At the r2SCAN level, PbGeSi2O8 (space group C2) shows a density ρ of 4.296 g/cc, a mean nearest-neighbour distance of 1.672 Å, a unit cell dimension a of 6.976 Å, a lattice parameter b of 6.987 Å, a lattice parameter c of 7.359 Å and a lattice parameter β (conventional cell) of 90.23 degrees.
At the PBEsol level, CsLaFeTaO6 (space group F-43m) shows a density ρ of 7.715 g/cc, a mean nearest-neighbour distance of 2.165 Å, a unit cell dimension a of 8.044 Å and an average Cs-site bond length (12 nearest neighbors) of 2.844 Å.
According to PBE, HfZrW4 (space group F-43m) (+4.5% biaxial strain in the (001) plane) has a density ρ of 14.37 g/cc, a mean nearest-neighbour distance of 2.826 Å, a minimum distance from W to its nearest neighbors of 2.701 Å, a maximum first-shell W–neighbour separation r_max of 2.824 Å and a strain perpendicular to the (001) plane of -4.518 %.
At the PBEsol level, Pb2Si6C7Ge (space group P3m1) shows a density ρ of 5.616 g/cc, a mean nearest-neighbour distance of 1.978 Å, a unit cell dimension a of 3.202 Å, a lattice parameter c of 24.62 Å and a Pb-site bond distance averaged over the first neighbor shell of 2.230 Å.
At the PBE level, tetragonal germanium oxide shows a density ρ of 6.009 g/cc, a mean nearest-neighbour distance of 1.892 Å, a unit cell dimension a of 4.470 Å, a lattice parameter c of 2.894 Å and an average Ge-site bond length (6 nearest neighbors) of 1.909 Å. In the lab, it shows a density of 6.239 g/cm³ (tetragonal, 298 K) and a = 4.39, c = 2.86 Å (rutile).
According to PBEsol, α-VSO5 (space group P4/n) (spins alternating (100) planes) has a density ρ of 3.429 g/cc and a mean nearest-neighbour distance of 1.516 Å. In experiments on VSO5 (α, P4/n), the density is 3.36 g/cm³ (powder, X-ray density).
At the r2SCAN level, cinnabar HgTe (space group P3121) shows a density ρ of 8.323 g/cc, a mean nearest-neighbour distance of 2.716 Å, a lattice parameter c of 10.39 Å and a shortest Hg–X distance (X any atom) of 2.716 Å. When HgTe (coloradoite, F-43m) is measured, the density is 8.07 g/cm³ (natural mineral).
According to PBEsol, Pb3TiO5 (space group I4/mcm) has a density ρ of 9.043 g/cc, a mean nearest-neighbour distance of 2.127 Å, a unit cell dimension a of 6.911 Å, a lattice parameter c of 11.53 Å and a Pb-site bond distance averaged over the first neighbor shell of 2.772 Å.
According to PBEsol, Al2SbP (space group Ima2) has a density ρ of 3.488 g/cc, a mean nearest-neighbour distance of 2.455 Å, a unit cell dimension a of 8.218 Å, a lattice parameter b of 8.238 Å and a lattice parameter c of 11.63 Å.
According to PBE, hcp Li (space group P63/mmc) has a density ρ of 0.569 g/cc, a mean nearest-neighbour distance of 3.042 Å, a unit cell dimension a of 3.077 Å, a lattice parameter c of 4.939 Å and an average Li-site bond length (12 nearest neighbors) of 3.060 Å. In the lab, it shows a density of 0.544 g/cm³ (hcp, 78 K, X-ray diffraction) and a = 3.111 Å (β (A3, hcp), below 78 K).
At the PBEsol level, AgY3S3TeSe (space group P-6) shows a density ρ of 3.457 g/cc, a mean nearest-neighbour distance of 2.548 Å, a unit cell dimension a of 9.333 Å, a lattice parameter c of 4.313 Å and an average Ag-site bond length (3 nearest neighbors) of 2.394 Å.
At the PBEsol level, Li2PbPSb (space group P4mm) shows a density ρ of 5.438 g/cc, a mean nearest-neighbour distance of 2.657 Å, a unit cell dimension a of 3.824 Å, a lattice parameter c of 7.809 Å and an average Sb-site bond length (5 nearest neighbors) of 2.872 Å.
At the PBE level, tetragonal chromium monoboride shows a density ρ of 6.259 g/cc, a mean nearest-neighbour distance of 1.967 Å, a unit cell dimension a of 2.917 Å, a lattice parameter c of 15.66 Å and an average Cr-site bond length (7 nearest neighbors) of 2.185 Å. As measured, it has a density of 6200 kg/m³ (tetragonal) and a = 2.94, c = 15.72 Å (MoB type (low-temperature modification)).
According to PBEsol, ScBa2Cu3O7 (space group Pmmm) has a density ρ of 6.354 g/cc, a mean nearest-neighbour distance of 2.045 Å, a unit cell dimension a of 3.725 Å, a lattice parameter b of 3.824 Å, a lattice parameter c of 11.42 Å and an average Sc-site bond length (8 nearest neighbors) of 2.290 Å.
At the PBEsol level, gadolinium arsenide (GdAs) (space group Fm-3m) shows a density ρ of 7.876 g/cc, a mean nearest-neighbour distance of 2.903 Å, a unit cell dimension a of 5.807 Å and an average As-site bond length (6 nearest neighbors) of 2.903 Å. In the lab, GdAs (Fm-3m) shows a = 5.86 Å.
At the PBEsol level, MgHf2O5 (space group Cmcm) shows a density ρ of 7.329 g/cc, a mean nearest-neighbour distance of 2.008 Å, a unit cell dimension a of 3.935 Å, a lattice parameter b of 10.26 Å, a lattice parameter c of 10.36 Å and an average Hf-site bond length (6 nearest neighbors) of 2.080 Å.
At the PBEsol level, TaSbO5 (space group P1) (P1 order with 67% unlike pairs) shows a density ρ of 6.575 g/cc, a mean nearest-neighbour distance of 1.931 Å, a unit cell dimension a of 5.454 Å, a lattice parameter b of 6.778 Å and a lattice parameter c of 8.591 Å.
According to PBEsol, AgSe (space group Fm-3m) has a density ρ of 7.870 g/cc, a mean nearest-neighbour distance of 2.701 Å, a unit cell dimension a of 5.403 Å and an average Se-site bond length (3 nearest neighbors) of 2.701 Å.
According to PBE, lead scandium tantalate (Pb2ScTaO6) (space group P4/mmm) has a density ρ of 8.869 g/cc, a mean nearest-neighbour distance of 2.160 Å, a unit cell dimension a of 4.084 Å, a lattice parameter c of 8.264 Å and an average Sc-site bond length (6 nearest neighbors) of 2.080 Å.
According to PBEsol, ZrWHf2N4 (space group P-3m1) has a density ρ of 12.58 g/cc, a mean nearest-neighbour distance of 2.240 Å, a unit cell dimension a of 3.021 Å, a lattice parameter c of 11.49 Å and an average Hf-site bond length (6 nearest neighbors) of 2.258 Å.
At the PBEsol level, PbCaNbSnO6 (space group F-43m) shows a density ρ of 6.966 g/cc, a mean nearest-neighbour distance of 2.174 Å, a unit cell dimension a of 8.088 Å and an average Nb-site bond length (6 nearest neighbors) of 1.996 Å.
According to PBEsol, HfTaC (space group R3m) has a density ρ of 13.98 g/cc, a mean nearest-neighbour distance of 2.192 Å, a unit cell dimension a of 3.175 Å, a lattice parameter c of 15.16 Å and an average Hf-site bond length (3 nearest neighbors) of 2.245 Å.
At the PBEsol level, B2 ScPt shows a density ρ of 11.48 g/cc, a mean nearest-neighbour distance of 2.826 Å, a unit cell dimension a of 3.263 Å and an average Pt-site bond length (8 nearest neighbors) of 2.826 Å. When it is measured, a = 3.27 Å (diffraction).
According to PBE+D3(BJ), SbVAs2I2 (space group P-6m2) has a density ρ of 5.953 g/cc, a mean nearest-neighbour distance of 2.832 Å, a unit cell dimension a of 3.780 Å, a lattice parameter c of 12.99 Å and an average I-site bond length (3 nearest neighbors) of 3.165 Å.
At the r2SCAN level, TaVO4 (space group Pmmm) shows a density ρ of 7.364 g/cc, a mean nearest-neighbour distance of 1.976 Å, a unit cell dimension a of 3.028 Å, a lattice parameter b of 6.638 Å, a lattice parameter c of 6.639 Å and an average V-site bond length (6 nearest neighbors) of 2.025 Å.
According to PBEsol, GeTi2SnS6 (space group P4/mmm) has a density ρ of 3.931 g/cc, a mean nearest-neighbour distance of 2.515 Å, a unit cell dimension a of 4.663 Å, a lattice parameter c of 9.313 Å and an average Ge-site bond length (12 nearest neighbors) of 3.267 Å.
At the PBE level, Fe2Ni (space group I4/mmm) (started as Fmmm) shows a density ρ of 8.193 g/cc, a mean nearest-neighbour distance of 2.502 Å, a unit cell dimension a of 2.502 Å, a lattice parameter c of 11.03 Å and a shortest Ni–X distance (X any atom) of 2.502 Å.
At the PBE level, SnGe2SiS5 (space group Cm) shows a density ρ of 3.724 g/cc, a mean nearest-neighbour distance of 2.353 Å, a unit cell dimension a of 11.81 Å, a lattice parameter b of 5.388 Å, a lattice parameter c of 8.603 Å and a lattice parameter β (conventional cell) of 132.5 degrees.
At the LDA level, Ge7C (space group P3m1) shows a density ρ of 5.511 g/cc, a mean nearest-neighbour distance of 2.260 Å, a unit cell dimension a of 3.798 Å, a lattice parameter c of 12.55 Å and an average C-site bond length (4 nearest neighbors) of 2.190 Å.
At the r2SCAN level, Li2PdI6 (space group I4/mmm) shows a density ρ of 4.467 g/cc, a mean nearest-neighbour distance of 2.957 Å, a unit cell dimension a of 8.654 Å, a lattice parameter c of 8.754 Å and an average Li-site bond length (8 nearest neighbors) of 3.784 Å.
According to r2SCAN, PdSe2 (space group Pa-3) (+0.75% biaxial strain in the (110) plane) has a density ρ of 7.196 g/cc, a mean nearest-neighbour distance of 2.465 Å, a minimum distance from Pd to its nearest neighbors of 2.606 Å, a maximum first-shell Pd–neighbour separation r_max of 2.638 Å and a strain perpendicular to the (110) plane of -0.933 %. In the lab, unstrained PdSe2 (distorted pyrite-type orthorhombic, Pbca) shows a density of 6.77 g/cm³.
At the PBEsol level, rock-salt rubidium hydride shows a density ρ of 2.759 g/cc, a mean nearest-neighbour distance of 2.963 Å, a unit cell dimension a of 5.927 Å and an average Rb-site bond length (6 nearest neighbors) of 2.963 Å. As measured, it has a density of 2.6 g/cm³ (cubic, 298 K) and a = 6.04 Å (NaCl type (B1)).